Simulation summary

At the r2SCAN level, the Sc<sub>3</sub>Te<sub>4</sub>(100) surface (space group No. 217) (remark: on (100), next to Sc) shows a r²SCAN barrier height E<sub>b</sub> for dissociative chemisorption of gaseous CO<sub>2</sub> of 0.07 eV, a r2SCAN CO<sub>2</sub>* dissociation barrier of 1.34 eV, an energy of the CO<sub>2</sub> dissociation transition state with the r2SCAN functional of 0.07 eV and a r2SCAN dissociative adsorption energy of CO<sub>2</sub> (adjacent fragments) of -0.10 eV.
Experiment gives Ag2MoO4 (Fd-3m) a formation enthalpy of -840.9 kJ/mol. At the r2SCAN+rVV10 level, Ag<sub>2</sub>MoO<sub>4</sub> (space group No. 58) shows a formation energy from the elements of -1.32 eV per atom.
According to r2SCAN, KSbF6 (space group P42/mcm) has a formation energy from the elements of -2.77 eV per atom.
According to r2SCAN+rVV10, NbVO<sub>5</sub> (space group No. 85) (spin-paired calculation) has a formation energy from the elements of -2.63 eV per atom.